Compound, Symmetry, Case, Functional, Remark, Result, experiment
K₄CdAs₂, R-3m, -, r²SCAN, -, volume 38.4 Å³ per atom, volume = 38.42 Å³/atom (diffraction)
W2Se3Te, -, "sheet, -2% biaxial strain in its plane", r²SCAN+rVV10, doubtful, ionization potential 5.35 eV, -
V₂MnRu, P4/mmm, -, vdW-DF-cx, -, formation energy -0.30 eV per atom, -
PdNi₃Sn₄, Pm, -, GGA-PBEsol, -, mean distance from the Sn site to its first shell of neighbours 2.703 Å, -
Pb3ZnSnS5, I4mm, -, GGA-PBEsol, -, density 6.684 g/cm³; mean distance to the nearest neighbour 2.586 Å; lattice constant a 4.106 Å; lattice constant c 28.47 Å; mean distance from the Zn site to its 6 nearest neighbours 2.710 Å, -
Co₃Pd₂Ni₂, R3m, biaxially strained by +1.6% in the (0001) plane, rVV10, -, net magnetic moment 1.03 μB per atom, -
Cu₂ZrP₂, P-3m1, -, GGA-PBEsol, -, lattice constant a 3.776 Å; lattice constant c 6.093 Å; density 6.186 g/cm³; mean distance to the nearest neighbour 2.353 Å, -
YPb2Mn3O8, P4/mmm, -, PBE+U, -, formation energy -2.16 eV per atom, -
ordered Ge₀.₇₅Sn₀.₂₅, P6₃mc, -, GFN1-xTB (tight binding), -, volume 26.2 Å³ per atom, -
YHgCr₃O₈, P6₃mc, -, r²SCAN, -, net magnetic moment 0.54 μB per atom, -
TaSi2C3, P3m1, -, GGA-PBE, -, density 6.393 g/cm³; mean distance to the nearest neighbour 1.943 Å; lattice constant a 3.179 Å; lattice constant c 8.104 Å; mean distance from the Ta site to its 4 nearest neighbours 2.082 Å, -
Co₂InSb, P2₁, +0.75% [001] uniaxial strain, DFT-LDA, -, calculated band gap 0.00 eV, -
Hg₅Sb, R32, -, GGA-PBEsol, -, volume 24.1 Å³ per atom, -
hafnium germanate (HfGeO₄), Cmmm, cell parameters taken from TiGeO₄, GGA-PBEsol, without LO-TO splitting, highest zone-center phonon frequency 921 cm⁻¹, -
ordered TiSi₀.₅Ge₀.₅, Pmmm, -0.8% [100] uniaxial strain, GGA-PBE, -, density of states within about 0.2 eV of the Fermi level 0.585 states/eV per atom, -
HfNiGe₂Si₂, F222, -, GGA-PBE, -, density 7.702 g/cm³; mean distance to the nearest neighbour 2.687 Å; lattice constant a 5.038 Å; lattice constant b 8.173 Å; lattice constant c 9.185 Å; mean distance from the Hf site to its 10 nearest neighbours 2.771 Å, -